DFT results

NaLaHfSnO6 (space group I-4) by SevenNet-0 (machine-learned potential) (remark: doubtful: the cell and its end members may not have kept one structure) => mixing energy relative to NaLaHf2O6 and NaLaSn2O6 in the I-42m structure -13.05 meV atom⁻¹
SnPb3TeSe3 (space group Cm), Sb(Te) defect, site fraction 1/4 by PBE => lattice parameter along the a axis 9.085 Å, b 8.927 Å, unit-cell parameter c 6.208 Å, average distance from the dopant site to its 6 nearest neighbors 3.131 Å, relative change in mean atomic volume -0.028 %
PbSi2C3 (space group P63mc), neutral Pb vacancy, 36-atom cell by HSE06+D3(BJ) => calculated HOMO-LUMO gap 0.000 eV, cell spin magnetic moment 2 μB, maximum atom-resolved spin moment 0.376 μB
Ge2Sb2Se5 (space group P-3m1) by HSE06@PBE => calculated E_g^dir 0.453 eV
Pt2GeSi (space group Pmn2_1) by SevenNet-0 (machine-learned potential) => cell volume per atom 16.3 Å3/atom
delta′-NbN by LDA => electronic DOS in a window of about ±0.4 eV centered on the Fermi energy 0.213 states/eV per atom
TaWS4 (space group C2/m), freestanding sheet, 1-layer slab by PBE => work function Φ 5.80 eV
beta-tin-type InSb (space group I-4m2), (100) surface, 5.8 Å film by PBEsol+D3(BJ) (remark: doubtful: it includes the strain energy of another functional's geometry) => surface energy 0.62 J m⁻²
Si7P (space group R-3m), near configuration by GFN1-xTB (tight binding) => pair interaction energy E_int (negative values indicate attraction) -0.236 eV
(001) LiScO2 surface (space group P4_12_12), slab thickness = 6.6 Å by rSCAN => E_vac − E_CBM 1.44 eV
(010) Mo2C surface (space group Pbcn), slab thickness = 12.1 Å by LDA => surface energy 3.59 J m⁻²
CdHgSSe (space group Pmm2), neutral Se(Hg) defect, simulation box of 32 atoms by PBEsol => average outward relaxation of the first-neighbor shell around the defect -0.010 Å, maximum host-atom displacement 0.262 Å
(0001) β-Si3N4 surface, slab thickness = 7.3 Å by r2SCAN => ionization energy 6.01 eV
NbVN2 (space group Pmm2) by MACE-MPA-0 (machine-learned potential) => E_form -0.92 eV atom⁻¹
HfZr2TiSi4 (space group Pm), W substituting for Zr (site 1 of 2), 1 in 8 by LDA (remark: doubtful: it includes the strain energy of another functional's geometry) => energy of substitution 1.99 eV
Ta2NbC3 (space group I4/mmm) by PBE => electronic DOS in a window of about ±0.2 eV centered on the Fermi energy 0.281 states/eV per atom
Cl3 K2 Na1 (space group P-3m1), Rb at the K position, 1 in every 8 substituted by HSE06 => calculated max. energy gap near E_F 6.508 eV, calculated HOMO-LUMO gap 6.508 eV
(100) t-HfO2 surface, slab thickness = 3.6 Å by LDA => surface energy 1.20 J m⁻²
Ga2SeS, freestanding sheet by PBE => ionization energy 6.01 eV
InGa2Al3N6 (space group Cm), neutral Va(Al) defect (site 1 of 3), vs. pure elements, 36 atoms/cell by PBEsol => defect formation enthalpy ΔH_f 9.46 eV
(110) Ge surface, 14.3 Å film with H-terminated surfaces by PBE => E_vac − E_CBM 3.94 eV
(100) tetragonal Fe2As surface (space group P4/nmm), slab thickness = 3.7 Å by r2SCAN => calculated energy band gap 0.00 eV; vs experiment: bulk Fe2As (P4/nmm): band gap = 0 eV (metallic, no gap)
MgCdSSe (space group R3m), As(S) defect, site fraction 1/7 by PBEsol => lattice parameter along the a axis 4.203 Å, unit-cell parameter c 20.13 Å, average distance from the dopant site to its 4 nearest neighbors 2.613 Å, relative change in mean atomic volume 1.170 %
InGaNAs (space group P3m1), (11-20) surface, 3.8 Å film by PBEsol => surface energy 0.50 J m⁻²
(11-20) TaWN2 surface (space group P-6m2), slab thickness = 8.7 Å by PBE => ⟨d_NN⟩ 2.127 Å, film thickness measured between the outermost atomic centers 7.184 Å, shortest interatomic distance 2.039 Å
(010) Ba2LaTaO6 surface (space group C2/m), slab thickness = 12.1 Å by RPBE => ionization energy 4.75 eV
YAlO3 (space group R-3c), N(O) defect, N doping level: 8.33% by r2SCAN (remark: doubtful) => maximum atom-resolved spin moment 0.526 μB
Ni3S4 (space group I4_1/amd), neutral Ni(S) defect, 28-atom cell, Ni-rich growth conditions by PBEsol => defect formation enthalpy ΔH_f 1.36 eV
Tl4O3 (space group P2_1/m), freestanding sheet, thickness of 2 layers by rev-vdW-DF2 => ionization energy 4.73 eV
(100) Li2GeO3 surface (space group Cmc2_1), slab thickness = 9.6 Å by PBEsol => surface energy 0.59 J m⁻²
NiAs-type ZrTe (space group P63/mmc) by PBEsol => electronic DOS in a window of about ±0.4 eV centered on the Fermi energy 0.433 states/eV per atom
SnGeSe4 (space group P2/m), sheet, 2 layers by vdW-DF-cx => ionization energy 5.92 eV